{"compound": "β-antimony(III,V) oxide", "system": "+0.8% uniaxial strain along [001]", "method": "DFT-PBEsol", "length of lattice vector a [Å]": 12.04, "b-axis lattice constant [Å]": 4.860, "c-axis length [Å]": 5.439, "theoretical density [g/cm^3]": 6.632, "mean nearest-neighbour distance [Å]": 2.008, "minimum distance from Sb to its nearest neighbors [Å]": 1.990, "measured": "SbO2 (C2/c): a = 12.061, b = 4.836, c = 5.383 Å (single crystal, single-crystal X-ray diffraction, on the paper's own axes); unstrained SbO2 (orthorhombic, Pna21): density 6.64 g/cm³ (298 K)"}
{"compound": "NbMoCN", "space_group": "P3m1", "method": "MACE-MPA-0 (machine-learned potential)", "cell volume per atom [Å³/atom]": 11}
{"compound": "SrZnOTe", "space_group": "Cmcm", "method": "DFT-HSE06", "calculated lowest direct band-gap energy E_dir [eV]": 1.327}
{"compound": "Fe4Co5Ni", "space_group": "P4/mmm", "system": "-3% uniaxial strain along [100]", "method": "DFT-PBEsol", "cell volume per atom [Å³/atom]": 11}
{"compound": "MnFe2", "space_group": "C2/m", "system": "+1.5% biaxial strain in the (001) plane", "method": "SCAN", "calculated bandgap energy [eV]": 0.0}
{"compound": "ordered AlP0.25As0.5Sb0.25", "space_group": "Pmm2", "system": "+3% biaxial strain in the (001) plane", "method": "DFT-PBEsol", "cell volume per atom [Å³/atom]": 24}
{"compound": "PdMnSi", "space_group": "P-62m", "method": "PET-OMat-S (machine-learned potential)", "cell volume per atom [Å³/atom]": 14}
{"compound": "ordered ZnS0.8Se0.2", "space_group": "I-4m2", "method": "Stillinger-Weber (force field)", "cell volume per atom [Å³/atom]": 20}
{"compound": "YNbO4", "space_group": "P2/c", "method": "DFT-r2SCAN", "lowest zone-centre optic mode frequency (negative when imaginary) [cm-1]": 138.6}
{"compound": "Pb2ZrSnO6", "space_group": "Pmm2", "method": "DFT-r2SCAN", "formation energy from the elements [eV/atom]": -2.1}
{"compound": "Ba2VFeO5", "space_group": "Cc", "method": "PBE+U", "max. atomic spin moment ms [μ_B]": 4.060}
{"compound": "LaPdInGa", "space_group": "Cmmm", "system": "on the lattice of LaNiInGa", "method": "DFT-PBEsol", "mean nearest-neighbour distance [Å]": 2.657, "Pd-site bond length averaged over the 6 nearest neighbours [Å]": 2.670}